DFT results

crystal; space group; system; method; remark; result; experiment
cubic MgLaAuGa intermetallic; F-43m; -; r2SCAN meta-GGA; -; mean carrier speed at the Fermi energy 7.061 10⁵ m/s; -
AgIn2Sn; P4mm; -; HSE06 hybrid DFT; doubtful; mean carrier speed at the Fermi energy 10.19 10⁵ m/s; -
hexagonal SrPdCd intermetallic; P-6m2; -; r2SCAN meta-GGA; doubtful; mean carrier speed at the Fermi energy 6.648 10⁵ m/s; -
SrSbAs; P3m1; -; WC; doubtful; mean carrier speed at the Fermi energy 5.921 10⁵ m/s; -
hexagonal aluminum phosphide AlP2; P6/mmm; -; HISS; -; mean carrier speed at the Fermi energy 14.34 10⁵ m/s; -
L1₂-ordered Pt3Ag; -; -; DFT (PBEsol); -; mean carrier speed at the Fermi energy 4.323 10⁵ m/s; -
rhombohedral BaAu3 intermetallic; R-3m; -; HSE06 hybrid DFT; doubtful; mean carrier speed at the Fermi energy 8.490 10⁵ m/s; -
tetragonal ZnPtPd2 intermetallic; P4/mmm; -; SCAN; doubtful; mean carrier speed at the Fermi energy 3.745 10⁵ m/s; -
hexagonal Ca3Mg intermetallic; P-6m2; -; r²SCAN+D3(BJ); doubtful; mean carrier speed at the Fermi energy 3.240 10⁵ m/s; -
Y2TeS; R3m; -; TM; -; mean carrier speed at the Fermi energy 3.171 10⁵ m/s; -
trigonal tin telluride SnTe2; P-3m1; -; HSE06 hybrid DFT; doubtful; mean carrier speed at the Fermi energy 6.988 10⁵ m/s; -
tetragonal HfTi2In intermetallic; P4/mmm; -; optB88-vdW; doubtful; mean carrier speed at the Fermi energy 2.143 10⁵ m/s; -
cubic TiAu2Ga intermetallic; Fm-3m; -; DFT (PBEsol); -; "mean carrier speed at the Fermi energy 4.170 10⁵ m/s; elastic stiffness c11 150.7 GPa; elastic stiffness c12 154.2 GPa; elastic stiffness c44 59.90 GPa"; -
rhombohedral copper tin antimonide CuSn2Sb; R3m; -; DFT (PBEsol); doubtful; mean carrier speed at the Fermi energy 8.636 10⁵ m/s; -
tetragonal MgMoRh2 intermetallic; P4/mmm; -; r2SCAN meta-GGA; doubtful; mean carrier speed at the Fermi energy 5.094 10⁵ m/s; -
tetragonal La2PtGa intermetallic; P4/mmm; -; DFT (PBEsol); -; "mean carrier speed at the Fermi energy 3.833 10⁵ m/s; shear modulus (VRH average) 20.88 GPa; aggregate Young's modulus Y (VRH) 57.18 GPa; elastic stiffness c11 109.7 GPa; elastic stiffness c12 59.57 GPa; elastic stiffness c13 62.34 GPa"; -
B19 TiAu martensite; -; -; r2SCAN meta-GGA; -; "mean carrier speed at the Fermi energy 3.648 10⁵ m/s; spin polarization near E_F 11.88 %; maximum spin magnetic moment on a single atom 0.991 Bohr magnetons"; ordered moment 0.15 μB (orthorhombic Pmma, for Ti, neutron diffraction)
orthorhombic Pt2InZn intermetallic; Pmmm; -; r2SCAN meta-GGA; doubtful; mean carrier speed at the Fermi energy 8.787 10⁵ m/s; -
tetragonal AuCu2In intermetallic; P4/mmm; -; r2SCAN meta-GGA; doubtful; mean carrier speed at the Fermi energy 11.79 10⁵ m/s; -
tetragonal HfPtCu2 intermetallic; P4/mmm; -; BLYP; doubtful; mean carrier speed at the Fermi energy 2.880 10⁵ m/s; -
cubic Ba2SrNa intermetallic; F-43m; -; HISS+SOC; doubtful; mean carrier speed at the Fermi energy 3.321 10⁵ m/s; -
tetragonal Zr2AgAl intermetallic; P4/mmm; +1% uniaxial deformation along [110]; r²SCAN+SOC; -; "mean carrier speed at the Fermi energy 3.600 10⁵ m/s; E(ε) − E(0) 0.632 meV atom⁻¹; uniaxial stress σ (positive in tension) 1.043 GPa"; -
cubic MgScPtRh intermetallic; F-43m; -; HSE06 hybrid DFT; -; "mean carrier speed at the Fermi energy 4.361 10⁵ m/s; shear modulus (VRH average) 42.90 GPa; aggregate Young's modulus Y (VRH) 117.0 GPa; elastic stiffness c11 166.9 GPa; elastic stiffness c12 130.3 GPa; elastic stiffness c44 74.97 GPa"; -
hcp Rh; -; at a pressure of 8 GPa; DFT (PBEsol); doubtful; mean carrier speed at the Fermi energy 4.048 10⁵ m/s; -